DFT results

[vdW-DF2] Ce3Pd3Bi4 in I-43d: lattice constant a = 10.494 Å; vs experiment: a = 10.052 Å (X-ray diffraction)
[HSE06+D3] PrFe4P12 in Im-3: lattice constant a = 7.650 Å; vs experiment: a = 7.815 Å (X-ray diffraction)
[r2SCAN+rVV10, corrected for spin-orbit coupling] full-Heusler Co2MnSn: energy of formation = -0.16 eV/atom; vs experiment: formation enthalpy = -0.162 eV per atom (give or take 0.029, at 298 K, by direct synthesis calorimetry)
[optB86b-vdW] rock-salt EuS in Fm-3m: lattice constant a = 5.787 Å; vs experiment: a = 5.969 Å (rock salt)
[HSE06 hybrid DFT] CoPt3 in Pm-3m: elastic constant C33 = 307 GPa, elastic constant C44 = 117 GPa, elastic constant C66 = 117 GPa; vs experiment: C44 = 102 GPa (L12 ordered (Cu3Au type), single crystal, 300 K, inelastic neutron scattering)
[r2SCAN0] matlockite-type SrClF in P4/nmm: lattice constant a = 4.111 Å, lattice constant c = 6.958 Å; vs experiment: a = 4.126 Å (PbFCl type)
[OFR2] CrF2 in P21/c: energy of formation = -2.25 eV/atom; vs experiment: formation enthalpy = -762 kJ/mol (298 K)
[MS2] eitelite Na2Mg(CO3)2: isotropic shear modulus = 40.1 GPa, isotropic Young's modulus = 102 GPa, isotropic Poisson's ratio = 0.272, elastic constant C11 = 186 GPa, elastic constant C12 = 48.5 GPa, elastic constant C13 = 31.4 GPa
[HSE06 hybrid DFT] B2 HfRu: net moment = 0.00 μB/atom
[RPBE] Ba3NiTa2O9 in P-3m1 (remark: in its own antiferromagnetic order): net moment = 0.00 μB/atom
[revTPSS] Heusler Mn2VGa: energy of formation = -0.31 eV/atom
[HSE06 hybrid DFT] HoPO4 in I41/amd: elastic constant C33 = 390 GPa, elastic constant C44 = 78.9 GPa, elastic constant C66 = 20.2 GPa
[optB86b-vdW] α-MoO3 in Pnma: calculated band gap = 1.82 eV; vs experiment: band gap = 2.8 eV (powder, diffuse reflectance)
[LAK] wurtzite InN in P63mc: isotropic shear modulus = 63.1 GPa, isotropic Young's modulus = 164 GPa, isotropic Poisson's ratio = 0.296, elastic constant C11 = 232 GPa, elastic constant C12 = 99.6 GPa, elastic constant C13 = 80.0 GPa; vs experiment: C12 = 104 GPa (wurtzite, 300 K); InN (P63mc): C11 = 225 GPa (film, grazing-incidence inelastic x-ray scattering), C13 = 108 GPa (film, grazing-incidence inelastic x-ray scattering)
[DFT (PBE)] β-SiC: isotropic shear modulus = 186 GPa, isotropic Young's modulus = 432 GPa, isotropic Poisson's ratio = 0.161, elastic constant C11 = 383 GPa, elastic constant C12 = 128 GPa, elastic constant C13 = 128 GPa; vs experiment: shear modulus = 192 GPa (zinc blende (3C, beta), quoted earlier experiment), Young's modulus = 400 GPa (β, ceramic), Poisson's ratio = 0.16 (beta, ceramic, sintered, about 93% dense), C11 = 390 GPa (cubic), C12 = 142 GPa (cubic)
[G0W0@r2SCAN] rock-salt SrO in Fm-3m, on the r2SCAN structure: calculated band gap = 5.61 eV; vs experiment: band gap = 6.1 eV (rocksalt, powder, O K-edge XES and XAS)